DFT results

InTe (R-3m); TASK; calculated bandgap 1.12 eV [experimental value: InTe (I4/mcm): band gap = 0.22 eV (polycrystal, optical absorption)]
Al3 As1 Sb2 (Imm2, orthorhombic), at 6 GPa; PBE0; calculated bandgap 2.22 eV
intermetallic Ta3W6Ti2Nb (Immm, orthorhombic); PET-OMat-S (machine-learned potential) (remark: without LO-TO splitting); highest Γ-point phonon frequency 260 cm-1
Ag2 Au1 Ca3 Pt3 Sr3 (C2, monoclinic), (100) biaxial strain, ε = +2.4%; r²SCAN+SOC; calculated bandgap 0.00 eV
scandium tantalum carbide (Sc2TaC2) (C2/c, monoclinic); MACE-MPA-0 (machine-learned potential); G_VRH 93.47 GPa; VRH Young's modulus 230.3 GPa; Poisson's ratio from the Hill-averaged bulk and shear moduli 0.232; longitudinal acoustic velocity (polycrystalline average) 6.290 km s⁻¹; polycrystalline transverse sound velocity 3.715 km s⁻¹; Debye temperature from elastic constants 503.0 K
NbRuRhAl (I-4m2), on the lattice of NbRuNiAl; SevenNet-l3i5 (machine-learned potential) (remark: without LO-TO splitting); highest Γ-point phonon frequency 316 cm-1
Ge1 Hf2 Si1 (Pmn21, orthorhombic); PBEsol; ΔHf -0.80 eV atom⁻¹
intermetallic TaRu3Ga2 (P4/mmm, tetragonal); LDA; calculated bandgap 0.00 eV
radium lutetium bismuth oxide (Ra2LuBiO6) (Fm-3m, cubic); HSE06; calculated smallest direct gap 3.203 eV
intermetallic ReFePt (P3m1, trigonal); HSE06 (remark: not the ground state; doubtful); ΔHf 0.00 eV atom⁻¹
w-AlN, shear strain of +2.25% between the [0001] and [11-20] directions; r²SCAN+D3(BJ); wavenumber of the lowest-lying optical phonon at the Brillouin zone centre (negative if imaginary) 249.2 cm-1; average ε∞ 4.189; long-wavelength index of refraction (isotropic average) 2.047 [experimental value: unstrained AlN (P63mc): electronic permittivity = 4.6; unstrained AlN (wurtzite, P63mc): refractive index = 2.2 (300 K)]
RbNa2CuO2 (I4/mmm); AM05 (remark: doubtful); mh* (harmonic average over directions) 2.622 m₀
spinel MgTi2O4, (110) biaxial strain, ε = +3%; r2SCAN (remark: without LO-TO splitting); highest Γ-point phonon frequency 625 cm-1
Ba2Mg2P2O (I4/mmm); MACE-MPA-0 (machine-learned potential); incompressibility 48 GPa
As1 Hf1 Nb1 P1 (P63mc, hexagonal); r2SCAN; volumetric mass density 8.744 g cm⁻³; average nearest-neighbour interatomic distance 2.555 Å; unit-cell parameter a 3.686 Å; length of lattice vector c 12.18 Å; mean distance between the niobium site and the 6 closest atoms 2.605 Å
intermetallic Zr2VAl3 (R-3m, rhombohedral), under uniaxial strain of -2.4% in the [0001] direction; PBEsol; mean density of states in a window of roughly ±0.2 eV centred on EF 1.012 states/eV per atom; largest local spin magnetic moment μ_spin 0.000 μB; strain energy per atom 6.555 meV/atom; σ (uniaxial, tension positive) -5.108 GPa
intermetallic Ti2Bi (I4/mmm, tetragonal), (100) biaxial strain, ε = +2%; HISS; calculated bandgap 0.00 eV
anatase-type ZrO2; N12; average volume per atom 14.0 Å3/atom [experimental value: ZrO2 (P21/c): volume = 11.88 Å³/atom (diffraction)]
C2 Mo1 N3 Nb4 (P-6m2, hexagonal); r²SCAN+SOC; mean density of states in a window of roughly ±0.2 eV centred on EF 0.340 states/eV per atom
Ca2La4In2SO (I4/mmm); HISS (remark: doubtful: the cell and its end members may not have kept one structure); energy of mixing ΔE_mix (reference states: CaLa2InO and CaLa2InS, both in space group P4/mmm) -3.305 meV/atom
intermetallic TiIr2Al (I4/mmm, tetragonal); PET-OMat-S (machine-learned potential); average volume per atom 14.5 Å3/atom
intermetallic TiTaMnNi (F-43m, cubic); MACE-MPA-0 (machine-learned potential); incompressibility 179 GPa
intermetallic V5Ga (Cmmm, orthorhombic); r²SCAN+D3(BJ)-ATM; average volume per atom 13.3 Å3/atom
gallium aluminum phosphide (GaAl6P7) (R3m, rhombohedral); r2SCAN; ΔHf -0.72 eV atom⁻¹
TaCuAl (Imma); MACE-MPA-0 (machine-learned potential); ΔHf -0.29 eV atom⁻¹
InPO4 (I-4), on the lattice of GaPO4; HSE06; calculated bandgap 5.37 eV [experimental value: unstrained InPO4 (Cmcm): band gap = 3.8 eV]
barium palladium oxide (BaPdO3) (P6322, hexagonal); SevenNet-l3i5 (machine-learned potential); wavenumber of the lowest-lying optical phonon at the Brillouin zone centre (negative if imaginary) -59.74 cm-1
chalcopyrite CuAlTe2, (001) biaxial strain, ε = -1.6%; PET-OMat-S (machine-learned potential); average volume per atom 27.6 Å3/atom
potassium zinc antimonide (K4ZnSb2) (R-3m, rhombohedral); r2SCAN; calculated smallest direct gap 1.336 eV
O1 P2 Zr2 (C2/m, monoclinic), (100) biaxial strain, ε∥ = -3%, ε⊥ = 0; SG4; mean density of states in a window of roughly ±0.2 eV centred on EF 0.203 states/eV per atom; strain energy per atom 28.05 meV/atom; average in-plane stress (σxx + σyy)/2 (tensile > 0) -8.588 GPa
lutetium copper oxide (LuCuO2) (P63/mmc, hexagonal); HLE16 (remark: doubtful); mh* (harmonic average over directions) 6.221 m₀
RhNiAg4 (Pmmm); BLYP (remark: doubtful: it includes the strain energy of another functional's geometry); ΔHf 0.34 eV atom⁻¹